{"compound": "ilmenite NaBiO3", "space_group": "R-3", "method": "an optimally tuned hybrid (PBE-based, with a spin-orbit correction)", "offset of the lowest direct gap above the band gap, calculated with the optimally tuned hybrid [eV]": 0.08}
{"compound": "VMnRu2", "space_group": "No. 225", "method": "DFT (PBE)", "largest atomic magnetic moment [μ_B]": 3.19, "magnetisation μ_0M [T]": 0.85, "absolute spin polarisation at the Fermi level [%]": 63, "energetic preference for ferromagnetism over the lowest-lying alternative ordering [meV per magnetic atom]": 18}
{"compound": "Rb2OsNbO6", "space_group": "No. 166", "method": "r2SCAN meta-GGA", "net spin moment [μ_B/atom]": 0.00}
{"compound": "ferric fluoride", "space_group": "No. 204", "method": "r2SCAN+U", "calculated electronic band gap [eV]": 4.22}
{"compound": "Tl2ZnBr4", "space_group": "No. 62", "method": "r2SCAN+rVV10", "net spin moment [μ_B/atom]": 0.00}
{"compound": "GdY2H4", "space_group": "No. 156", "method": "r2SCAN meta-GGA", "net spin moment [μ_B/atom]": 1.19}
{"compound": "ordered Ba0.5Ca0.5I2", "space_group": "No. 19", "method": "HSEsol", "calculated electronic band gap [eV]": 4.62}
{"compound": "A15 Mo3Ga", "method": "DFT (PBE)", "rigidity modulus [GPa]": 118, "E-modulus [GPa]": 302}
{"compound": "PbLuO2F", "space_group": "No. 14", "method": "r2SCAN+rVV10", "volume per atom [A^3/atom]": 15.9}
{"compound": "PaO2Cl", "space_group": "No. 164", "method": "r2SCAN meta-GGA", "calculated min. direct gap [eV]": 2.70}
{"compound": "LiGeTaO5", "space_group": "No. 15", "method": "r2SCAN meta-GGA", "net spin moment [μ_B/atom]": 0.00}
{"compound": "CoVO3", "space_group": "Cc", "method": "r2SCAN+U", "density [g/cm^3]": 5.27, "formation energy with respect to competing phases [meV per atom]": 57}
{"compound": "NaFe2O2N", "space_group": "Cc", "method": "r2SCAN meta-GGA", "volume per atom [A^3/atom]": 12.7}
{"compound": "magnesium ditantalate", "space_group": "No. 136", "observed": "volume 11.38 Å³/atom (diffraction)", "method": "DFT (PBE)", "volume per atom [A^3/atom]": 11.7}
{"compound": "β-magnesium molybdate", "observed": "volume 13.23 Å³/atom (293 K, diffraction)", "method": "r2SCAN meta-GGA", "volume per atom [A^3/atom]": 13.4}
{"compound": "DyB3O6", "space_group": "C2/c", "method": "r2SCAN+rVV10", "density [g/cm^3]": 5.14, "formation energy with respect to competing phases [meV per atom]": 34}